First-principles data

Calculations on InNO4 in P3221 with GGA-PBE (remark: doubtful) yield a hole effective mass (harmonic mean over directions) of 7.468 m_e.

With GGA-PBE, we obtain for SiO2 in C2 (remark: doubtful) a hole effective mass (harmonic mean over directions) of 4.667 m_e.

With LDA, we obtain for Tl3AsSe2S in Cm (remark: doubtful: the gap is so narrow that the bands may be inverted) a hole effective mass (harmonic mean over directions) of 0.248 m_e.

Calculations on GeSi3O8 in Immm with GGA-PBEsol yield a hole effective mass (harmonic mean over directions) of 1.254 m_e.

Calculations on LiSbHf2O6 in I-42m (under 4 GPa pressure) with GGA-PBEsol yield a hole effective mass (harmonic mean over directions) of 1.248 m_e.

Calculations on Zn2HfSnN4 in Pc (under 4 GPa pressure) with GGA-PBE (remark: doubtful) yield a hole effective mass (harmonic mean over directions) of 0.513 m_e.

With GGA-PBEsol, we obtain for YSc2AlN4 in I-4m2 a hole effective mass (harmonic mean over directions) of 0.317 m_e.

Calculations on Mo2SeTe3 in P-6m2 (-1% biaxial strain in the (0001) plane) with rev-vdW-DF2 (remark: doubtful) yield a hole effective mass (harmonic mean over directions) of 1.744 m_e.

Calculations on Ba3HfSn2O9 in Pmmm (with the lattice vectors of Ba3HfTi2O9) with GGA-PBE (remark: doubtful) yield a hole effective mass (harmonic mean over directions) of 1.222 m_e.

With GGA-PBEsol, we obtain for ordered Cd0.5Zn0.5Ga2O4 in F-43m (-1.2% isotropic strain within the (110) plane) (remark: doubtful) a hole effective mass (harmonic mean over directions) of 1.899 m_e.

With LDA, we obtain for an atomically thin sheet of ordered Sn0.5Ge0.5Se (under an in-plane biaxial strain of +3.6%) a hole effective mass (harmonic mean over directions) of 0.324 m_e, a strain energy of 18.73 meV/atom and a mean normal membrane stress (tension positive) of 3.569 N/m.

Calculations on ScAlBN3 in P3m1 with AM05 (remark: doubtful) yield a hole effective mass (harmonic mean over directions) of 1.436 m_e.

Calculations on cubic CeO2 (+2% isotropic strain within the (111) plane) with GGA-PBEsol (remark: doubtful) yield a hole effective mass (harmonic mean over directions) of 1.390 m_e.

With LDA, we obtain for GeSc4Te7 in P-3m1 a hole effective mass (harmonic mean over directions) of 0.389 m_e.

With revPBE, we obtain for ordered Sc0.5In0.5N in P3m1 (remark: doubtful) a hole effective mass (harmonic mean over directions) of 1.191 m_e.

Calculations on B1 LiCl (under 6 GPa pressure) with r²SCAN yield a hole effective mass (harmonic mean over directions) of 1.169 m_e and a temperature of fusion (T_fus) of 1623 K. In the lab, LiCl (Fm-3m) at ambient pressure shows a melting point of 883 K (evaluated literature value).